Simulation summary

Formula & Symmetry & System & Method & Remark & Computed minimum direct energy gap [eV] & expt. \\
\hline
BaSiSe3 & C2/m & - & GLLB-SC & - & 4.193 & - \\
tetragonal PbTiO$_3$ & - & +1% biaxial strain in the (100) plane & PBEsol & - & 2.443 & - \\
rhombohedral RbBiSTe & R3m & - & HSE06 & - & 2.075 & - \\
rhombohedral Cd$_4$SSe$_3$ & R3m & - & GW (G0W0@r2SCAN) & - & 1.566 & - \\
Cu2O & Pn-3m & - & DD-r2SCANH & - & 1.796 & band gap = 2.17 eV (cuprite, single crystal, 1.2 K, optical absorption) \\
KIn3Br4 & Cmmm & - & HSE06 & - & 2.014 & - \\
Cs₂Nb₂TeSSe₄ & P1, No. 1 & - & HSE06 & doubtful & 0.919 & - \\
gamma-CuBr & - & - & PBEsol & - & 0.441 & band gap = 2.94 eV (298 K) \\
rhombohedral CaGa$_2$As$_2$O$_7$ & R32 & - & evGW0@r2SCAN & - & 6.697 & - \\
K4SiGeSb4 & I222 & on the lattice of K4SiGeAs4 & ωB97X & - & 4.831 & - \\
BaAgP & P63/mmc & - & HSE06 & - & 1.131 & - \\
trigonal W$_3$MoSe$_2$Te$_6$ & P3m1 & -1.2% uniaxial strain along [1-100] & r2SCANh & - & 0.692 & - \\
monoclinic Ag$_2$CdSnTe$_3$Se & Cm & - & HSE06 & - & 0.528 & - \\
trigonal RbTlHfF$_6$ & P312 & - & HSEsol & - & 6.352 & - \\
PtS & P42/m & -4.5% uniaxial strain along [110], other dimensions held & GFN1-xTB (tight binding) & - & 0.387 & PtS (tetragonal, B17, P42/mmc): band gap = 0.64 eV (polycrystal, thermal gap, p-type) \\
trigonal Ba$_3$SrTa$_2$O$_9$ & P-3m1 & -2% biaxial strain in the (0001) plane & PBEsol & - & 3.557 & - \\